Calculated properties

Task: estimate the DFT (PBEsol) result for Ag2HgSiOSe3 [Cm].
Answer: cell volume per atom 23.0 Å^3/atom

Task: estimate the DFT (r2SCAN) result for VAl3O6 [Cm, #8].
Answer: cell volume per atom 9.2 Å^3/atom

Q: What does DFT (PBEsol) give for Pt2NiAl4 [R-3m]?
A: The cell volume per atom is 14.7 Å^3/atom.

In the lab, KAgF3 (Pnma) shows a volume of 16.09 Å³/atom (293 K, diffraction).
Task: estimate the DFT (PBEsol) result for KAgF3 [Pnma].
Answer: cell volume per atom 15.8 Å^3/atom

Task: estimate the SevenNet-l3i5 (machine-learned potential) result for Mn2RbCsBr6 [P-6m2, #187] (remark: not the ground state).
Answer: cell volume per atom 34.1 Å^3/atom

Q: What does DFT (PBEsol) give for MgBa2O3 [C2/c, #15]?
A: The cell volume per atom is 17.3 Å^3/atom.

Task: estimate the DFT (PBEsol) result for In2PdLa3Mg3 [P-62m, #189].
Answer: cell volume per atom 26.2 Å^3/atom

Q: What does DFT (PBEsol) give for Cd10S2Te3Se5 [Pm, #6]?
A: The cell volume per atom is 29.2 Å^3/atom.

Task: estimate the rVV10 result for InYSe3 [P3m1, #156].
Answer: cell volume per atom 29.6 Å^3/atom

Task: estimate the DFT (PBEsol) result for Ga2Nb2Ti [P4/mbm, #127].
Answer: cell volume per atom 16.3 Å^3/atom

Experimentally, CdO (Fm-3m) has a volume of 12.95 Å³/atom (diffraction).
Task: estimate the MACE-MPA-0 (machine-learned potential) result for CdO [I4/mcm].
Answer: cell volume per atom 17.9 Å^3/atom

Task: estimate the PET-OMat-S+D3(BJ) (machine-learned potential) result for PbMgP2 [I-42d, #122].
Answer: cell volume per atom 26.1 Å^3/atom

Q: What does DFT (r2SCAN) give for Al4Co8Sc3Zr [Pm-3m, #221]?
A: The cell volume per atom is 13.4 Å^3/atom.

Q: What does PET-MAD-S 1.6+D3(BJ) (machine-learned potential) give for SbAt3 [R-3]?
A: The cell volume per atom is 43.2 Å^3/atom.

Task: estimate the DFT (r2SCAN) result for Rh2ZnPdBi8 [I4/mmm].
Answer: cell volume per atom 26.1 Å^3/atom

Q: What does DFT (PBEsol) give for Ru5Mo2 [R-3m, #166]?
A: The cell volume per atom is 14.0 Å^3/atom.

Task: estimate the DFT (r2SCAN) result for AuPdSc2 [P4/mmm, #123].
Answer: cell volume per atom 18.6 Å^3/atom

Task: estimate the r2SCAN+D3(BJ) result for gallium germanium telluride [C2/m, #12].
Answer: cell volume per atom 27.6 Å^3/atom

Q: What does MACE-MPA-0 (machine-learned potential) give for NbPd5Ag2 [Fmmm]?
A: The cell volume per atom is 16.2 Å^3/atom.

Task: estimate the SevenNet-l3i5 (machine-learned potential) result for GaZnPdRh [P4mm, #99].
Answer: cell volume per atom 14.5 Å^3/atom

Task: estimate the SevenNet-l3i5 (machine-learned potential) result for PtCo2Hf3Ge3 [Amm2, #38].
Answer: cell volume per atom 15.8 Å^3/atom

Task: estimate the DFT (PBEsol) result for Ga3FeSc4 [P4/mmm, #123].
Answer: cell volume per atom 17.2 Å^3/atom

Task: estimate the DFT (r2SCAN) result for Mg2Sc2Ni [Fmmm].
Answer: cell volume per atom 20.1 Å^3/atom

Q: What does DFT (PBEsol) give for HfZrO [P2/m]?
A: The cell volume per atom is 15.3 Å^3/atom.

Task: estimate the r2SCAN+rVV10 result for Pb2TeSe [Pmmm, #47].
Answer: cell volume per atom 31.6 Å^3/atom

Q: What does DFT (PBEsol) give for Sc4SiSe3 [I4/mmm, #139]?
A: The cell volume per atom is 19.7 Å^3/atom.

Task: estimate the hybrid DFT (HSE06) result for Pd2NiCoZr2Ge3 [Amm2, #38].
Answer: cell volume per atom 15.4 Å^3/atom

Q: What does r2SCAN+D3(BJ)-ATM give for Ru2CsAs2 [I4/mmm, #139]?
A: The cell volume per atom is 23.9 Å^3/atom.

Task: estimate the DFT (r2SCAN) result for Ta6Cr5Mn [Immm].
Answer: cell volume per atom 14.5 Å^3/atom

Task: estimate the PET-OMAD-S (machine-learned potential) result for BaPd2Ge [R-3m].
Answer: cell volume per atom 22.7 Å^3/atom

Task: estimate the WC result for CoRhAs2 [P21/m].
Answer: cell volume per atom 14.5 Å^3/atom

As measured, CuInS2 (I-42d) has a volume of 21.20 Å³/atom (diffraction).
Task: estimate the PET-OMat-S (machine-learned potential) result for chalcopyrite copper indium sulfide [I-42d, #122].
Answer: cell volume per atom 21.7 Å^3/atom